DFT results

Formula; Symmetry; Case; Theory; Volume [Å³ per atom]; measured
zinc silicon nitride (ZnSiN2); P-6m2, #187; at a pressure of 8 GPa; rev-vdW-DF2; 11.0; -
Hg4TeSeS2; Cm; -; DFT (r2SCAN); 29.2; -
ZrSi2O6; C222, #21; -; DFT (PBEsol); 17.2; -
AuBiAsBr; R3m; -; PBE+D3(BJ); 30.7; -
dibarium nitride (Ba2N); R-3m, #166; at a pressure of 2 GPa; DFT (PBE); 32.3; Ba2N (R-3m) at ambient pressure: volume = 35.03 Å³/atom (293 K, diffraction)
trinickel aluminide (Ni3Al); Fm-3m, #225; -; DFT (LDA); 10.6; -
MoWN2; P3m1, #156; -; DFT (PBE); 10.1; -
ZrMo3N4; P-3m1, #164; P3m1 configuration, 12% heteroatomic pairs; DFT (r2SCAN); 10.5; -
lithium hexafluoromanganate(IV) (Li2MnF6); P-3m1, #164; -; DFT (PBEsol); 10.1; volume = 10.44 Å³/atom (diffraction)
magnesium tin nitride (MgSnN2); R3m, #160; at a pressure of 2.5 GPa; DFT (PBE); 14.2; -
Al4TeSeS2; P3m1, #156; -; PBE+D3(BJ); 24.2; -
TaNiAl2; I4/mmm, #139; -; PET-OMat-S (machine-learned potential); 14.9; -
CdTiCo6C2; P4/mmm; -; DFT (r2SCAN); 10.5; -
SnSiCrO6; R3, #146; -; rev-vdW-DF2; 10.6; -
ZrTiSi2; Pmmm, #47; at a pressure of 16 GPa; DFT (r2SCAN); 14.6; -
HfZrNbN3; P3m1, #156; +1.2% (10-10) biaxial strain; PET-MAD-S 1.6 (machine-learned potential); 11.7; -